{"formula": "Pt₃Ni₃Ge₂Si₄", "sg": "Pmm2", "case": "Al_Si defect (site 3 of 4), substitution level 1/16", "xc": "DFT (PBEsol)", "density of states within about 0.4 eV of the Fermi level [states/eV per atom]": 0.270}
{"formula": "Sc₄Pt₂AuAg", "sg": "R3̄m", "xc": "DFT (PBEsol)", "bulk modulus [GPa]": 127}
{"formula": "LiNbOsSn", "sg": "F-43m", "case": "(110) surface, 11.1 Å film", "xc": "HISS", "remark": "doubtful: it includes the strain energy of another functional's geometry", "surface energy [J/m2]": 2.38}
{"formula": "NbW2Mo", "sg": "Fm-3m", "case": "(110) surface, 6.7 Å film", "xc": "hybrid DFT (HSE06)", "density of states within about 0.2 eV of the Fermi level [states/eV per atom]": 0.857}
{"formula": "Mg₉Si₅", "sg": "P6₃/m", "case": "Ru_Si defect (site 1 of 3), substitution level 1/10", "xc": "DFT (r2SCAN)", "density of states within about 0.4 eV of the Fermi level [states/eV per atom]": 0.297}
{"formula": "IrAl2O6", "sg": "P42/mnm", "case": "Hg substituting for Al, 1 in 8", "xc": "PET-OMat-S (machine-learned potential)", "substitution energy [eV]": 8.90}
{"formula": "Pt3Te8", "sg": "R-3", "case": "(0001) surface, 7.2 Å film", "xc": "rVV10", "density of states within about 0.2 eV of the Fermi level [states/eV per atom]": 0.436}
{"formula": "VSe₂H", "case": "Va_H⁰ defect in a sheet, 48-site supercell", "xc": "DFT (r2SCAN)", "electron affinity [eV]": 5.02}
{"formula": "SrVZnF₆(112̄0) slab", "sg": "P312", "case": "film 8.1 angstroms in thickness", "xc": "HISS", "electron affinity [eV]": 2.08}
{"formula": "B8 aluminium phosphide", "case": "Si_P defect, 6.25% Si-doped", "xc": "MGGAC", "density of states within about 0.4 eV of the Fermi level [states/eV per atom]": 0.153}
{"formula": "B2 IrAl", "sg": "Pm-3m", "xc": "MS-B86bl", "density of states within about 0.4 eV of the Fermi level [states/eV per atom]": 0.344}
{"formula": "AlBiS₂(112̄0) slab", "sg": "R3̄m", "case": "film 10.5 angstroms in thickness", "xc": "r2SCAN+SOC", "calculated smallest direct gap [eV]": 0.748}
{"formula": "Tl₂VF₆", "sg": "Fm3̄m", "case": "Va_V⁰ defect, 36-atom simulation cell, with respect to the elemental phases", "xc": "r2SCAN+rVV10", "remark": "doubtful: the reference from which the result counts may be unsound", "defect formation energy [eV]": 9.97}
{"formula": "super-Cmcm indium(III) antimonide", "xc": "HSE12", "volume [Å³/atom]": 28.0, "lab value": "InSb (F-43m): volume = 33.85 Å³/atom (diffraction)"}
{"formula": "Ti₃WCo₂", "sg": "P4/mmm", "case": "V_Co⁰ defect, 24-site supercell", "xc": "MS1", "density of states within about 0.4 eV of the Fermi level [states/eV per atom]": 0.888}
{"formula": "Mg₂HfPt₃", "sg": "P3̄m1", "xc": "SevenNet-l3i5 (machine-learned potential)", "energy of formation [eV/atom]": -0.99}
{"formula": "Mg2IrZn2", "sg": "C2/c", "case": "(001) surface, 13.2 Å film", "xc": "PET-OMAD-S (machine-learned potential)", "surface energy [J/m2]": 1.31}
{"formula": "Ta₃Ti₂C₅", "sg": "R3̄m", "case": "V_C⁰ defect (next to 3 Ta and 3 Ti), 40-site supercell", "xc": "DFT (r2SCAN)", "mean outward shift of the defect site's first shell of neighbours [Å]": 0.075, "largest shift of a host atom [Å]": 0.083}
{"formula": "Ir14PtAl3", "sg": "Pm", "case": "close pair", "xc": "SG4", "remark": "doubtful: it includes the strain energy of another functional's geometry", "interaction energy of the pair (negative for attraction) [eV]": 0.164}
{"formula": "potassium hexafluoroarsenate(010) slab", "sg": "C2/m", "case": "film 11.5 angstroms in thickness", "xc": "HISS", "calculated smallest direct gap [eV]": 9.606}
{"formula": "Ag₄AlInGa₂S₈", "sg": "C2/m", "xc": "DFT (r2SCAN)", "remark": "doubtful", "mean electron mass [m_e]": 0.38}
{"formula": "Y₂ScIn₂(101) slab", "sg": "P4/mbm", "case": "film 7.6 angstroms in thickness", "xc": "TASK", "density of states within about 0.2 eV of the Fermi level [states/eV per atom]": 0.651}
{"formula": "Cu₃Ru₃NbIr", "sg": "P3m1", "xc": "PET-OMat-S (machine-learned potential)", "volume [Å³/atom]": 13.9}
{"formula": "PtS₂Cl₂", "sg": "C2/m", "case": "freestanding sheet, number of layers: 3", "xc": "DFT (LDA)", "calculated smallest direct gap [eV]": 0.688}